α-NiS, uniaxially strained by +2% along [1-100]
functional: r²SCAN
min. optical phonon freq. at Γ (imag. as negative): 78.65 cm^-1

B2 TiRu, uniaxially strained by +1% along [001]
functional: SevenNet-l3i5 (machine-learned potential)
min. optical phonon freq. at Γ (imag. as negative): 148.6 cm^-1

2H-WSe2, under biaxial strain of -1.2% in the (0001) plane
functional: optB88-vdW
min. optical phonon freq. at Γ (imag. as negative): 21.70 cm^-1

HfTaTi6Si8 (space group Pmm2)
functional: SevenNet-l3i5 (machine-learned potential)
min. optical phonon freq. at Γ (imag. as negative): -63.52 cm^-1

HgPb3STe3 (space group Pmm2)
functional: PBEsol
min. optical phonon freq. at Γ (imag. as negative): 22.57 cm^-1

ordered W0.5Mo0.5O3 (space group P4mm), ε_biax = -1.5% in the (001) plane, all other strains zero
functional: PET-MAD-S 1.6 (machine-learned potential)
min. optical phonon freq. at Γ (imag. as negative): -133.4 cm^-1

ZrPtS4 (space group C2/m), uniaxially strained by -1.6% along [001]
functional: rVV10
min. optical phonon freq. at Γ (imag. as negative): -110.4 cm^-1

In3GaYN5 (space group R3m)
functional: PET-OMat-S (machine-learned potential)
min. optical phonon freq. at Γ (imag. as negative): 41.79 cm^-1

Pb3Tl2O5F2 (space group I4/mmm)
functional: PBEsol
min. optical phonon freq. at Γ (imag. as negative): -210.8 cm^-1

InB2N3 (space group Fmm2)
functional: rVV10
min. optical phonon freq. at Γ (imag. as negative): -80.84 cm^-1

FePtB (space group Fmmm)
functional: MACE-MPA-0 (machine-learned potential)
min. optical phonon freq. at Γ (imag. as negative): -55.65 cm^-1

perovskite KZnF3 (space group Pm-3m), +2% uniaxial strain along [001]
functional: PBEsol
min. optical phonon freq. at Γ (imag. as negative): 114.7 cm^-1
average electronic part of the relative permittivity: 2.401
polarization-averaged long-wavelength refractive index: 1.550
birefringence Δn (n_e − n_o): 0.002
lab value: unstrained KZnF3 (Pm-3m): electronic permittivity = 2.17 (single crystal, infrared reflectivity at room temperature), refractive index = 1.53 (at 589 nm)

NaMgNdHg (space group F-43m)
functional: PBEsol
remark: not the ground state
min. optical phonon freq. at Γ (imag. as negative): 68.67 cm^-1

LaYO3 (space group P3m1), uniaxially strained by +0.75% along [0001]
functional: PBEsol
min. optical phonon freq. at Γ (imag. as negative): 118.2 cm^-1

ordered Ta0.6Nb0.4C (space group C2/m)
functional: SevenNet-0 (machine-learned potential)
min. optical phonon freq. at Γ (imag. as negative): 78.18 cm^-1

MoSeTe (space group P-6m2), ε_biax = +2% in the (0001) plane, all other strains zero
functional: rev-vdW-DF2
min. optical phonon freq. at Γ (imag. as negative): 22.66 cm^-1

Ta4AlTe4Se4 (space group F-43m)
functional: PET-MAD-S 1.6 (machine-learned potential)
min. optical phonon freq. at Γ (imag. as negative): 45.83 cm^-1

zinc-blende BN, uniaxially strained by -1.2% along [110]
functional: PBE
min. optical phonon freq. at Γ (imag. as negative): 1023 cm^-1
average electronic part of the relative permittivity: 4.606
lab value: unstrained BN (zincblende, F-43m): electronic permittivity = 4.5

ScGaO3 (space group C2/m)
functional: MACE-MPA-0 (machine-learned potential)
min. optical phonon freq. at Γ (imag. as negative): 54.48 cm^-1

ordered Cd0.5Zn0.5Se0.5Te0.5 (space group R3m), under biaxial strain of +2.4% in the (10-10) plane
functional: LDA
min. optical phonon freq. at Γ (imag. as negative): 37.75 cm^-1

trigonal Te, ε_biax = +1% in the (0001) plane, all other strains zero
functional: PBE
min. optical phonon freq. at Γ (imag. as negative): 80.92 cm^-1

Ce3Ga (space group Pm-3m), at 1.5 GPa
functional: LDA
min. optical phonon freq. at Γ (imag. as negative): 41.81 cm^-1

TiAlP2 (space group P-4m2)
functional: SevenNet-l3i5 (machine-learned potential)
min. optical phonon freq. at Γ (imag. as negative): 115.4 cm^-1

TlAlPAs (space group P3m1)
functional: RPBE
min. optical phonon freq. at Γ (imag. as negative): 53.78 cm^-1